| Crystal | Symmetry | System | Method | Remark | Result | experiment |
|---|---|---|---|---|---|---|
| cobalt nickel silicide (CoNi3Si8) | Pm-3m, no. 221 | neutral cobalt-on-nickel antisite, 24-atom supercell, referenced to the pure elements | SevenNet-l3i5 (machine-learned potential) | - | defect formation energy -0.59 eV | - |
| gallium aluminum nitride (Ga2AlN3) | P3m1, no. 156 | neutral gallium vacancy (site 2 of 4), 48-atom supercell, referenced to the pure elements | PBEsol | - | defect formation energy 7.50 eV | - |
| Cd2SSe | Pmn21 | (100) surface, 8.3 Å film | LDA | - | ionization energy 6.10 eV | - |
| 1T-NbSe2 | P-3m1 | sheet, 2 layers | PBE+D3(BJ) | - | mean distance to the nearest neighbour 2.597 Å; height between the outermost atoms 9.533 Å; mean spacing of the layers 6.144 Å | - |
| AgInI4 | P2/m | sheet, 3 layers | PET-OMAD-S+D3(BJ) (machine-learned potential) | - | cleavage energy 0.44 J/m2 | - |
| scheelite-type yttrium orthovanadate | - | - | HSEsol | - | computed band gap 4.25 eV | YVO4 (zircon, I41/amd): band gap = 3.8 eV (single crystal, optical absorption and reflectance) |
| sinoite (disilicon dinitride oxide) | - | boron incorporated on the silicon sublattice, site fraction 1/12 | PBE+D3(BJ) | - | net spin moment of the cell 0.997 μB; largest spin moment on one atom 0.329 μB | - |
| ZrSiC2 | R3m, no. 160 | neutral zirconium-on-silicon antisite, 28-atom supercell, referenced to the pure elements | MACE-MPA-0 (machine-learned potential) | - | defect formation energy -1.06 eV | - |
| NbWSe4 | P-6m2 | neutral Se vacancy (next to 3 Nb), 24-atom cell, from the pure elements | rVV10 | - | defect formation energy 2.21 eV | - |
| Si7Ge | P-43m, no. 215 | - | PBE | - | transverse speed of sound in a polycrystal 4.748 km/s; elastic Debye temperature 567.5 K | - |
| In2TeSe | C2/m, no. 12 | - | revTPSS | doubtful: it includes the strain energy of another functional's geometry | energy of formation -0.36 eV/atom | - |
| Hf2CSn MAX phase | - | neutral nitrogen in an interstitial position, 32-atom simulation cell | PBEsol | - | density of states within about 0.4 eV of the Fermi level 0.325 states/eV per atom | - |
| LaSi2TaO8(100) slab | I-4m2, no. 119 | 6.9-Å-thick slab | r²SCAN | - | ionization energy 7.43 eV | - |
| CuInSSe(11-20) slab | P3m1, no. 156 | 6.0-Å-thick slab | MS2 | doubtful: it includes the strain energy of another functional's geometry | surface energy 0.28 J/m2 | - |
| Pt2GeSi | Pmc21 | - | PBE | - | volume 16.2 Å³/atom | - |
| BiSbSe3(010) slab | Cc, no. 9 | 14.9-Å-thick slab | PBEsol | - | ionization energy 4.84 eV | - |
| tungsten molybdenum silicide (W2MoSi6) | Immm, no. 71 | (010) facet, 7.9-Å-thick slab | PBE | - | mean distance to the nearest neighbour 2.550 Å; distance between the film's outermost nuclei 6.380 Å; shortest distance between two atoms 2.537 Å | - |
| intermetallic Ba3Ca | P63/mmc, no. 194 | neutral barium vacancy, Ca-rich limit, 24-atom supercell | r²SCAN | - | defect formation energy 1.13 eV | - |
| strontium bismuth oxide (SrBi2O6) | P-31m, no. 162 | - | r2SCAN+rVV10 | - | volume 15.8 Å³/atom | volume = 15.77 Å³/atom (diffraction) |
| hexagonal lanthanum oxide(0001) slab | P-3m1, no. 164 | 6.0-Å-thick slab | PBE+D3 | - | surface energy 1.02 J/m2 | - |
| intermetallic TaWMo | I4mm, no. 107 | neutral tantalum vacancy, 27-atom simulation cell | r²SCAN | - | density of states within about 0.4 eV of the Fermi level 0.608 states/eV per atom | - |
| ferric oxide | R-3c, no. 167 | - | PBEsol | - | lattice constant a 4.711 Å; lattice constant c 13.21 Å; density 6.265 g/cm³; mean distance to the nearest neighbour 1.871 Å; shortest distance between two atoms 1.871 Å | Fe2O3 (haematite, R-3c): density = 5.3 g/cm³ (specific gravity) |
| YHg | Pm-3m | (110) surface, 10.4 Å film | optB88-vdW | doubtful: it includes the strain energy of another functional's geometry | surface energy 1.06 J/m2 | - |
| magnesium zinc telluride (Mg2Zn3Te5) | R3m, no. 160 | (010) facet, 8.7-Å-thick slab | PBEsol | - | computed smallest direct gap 2.181 eV | - |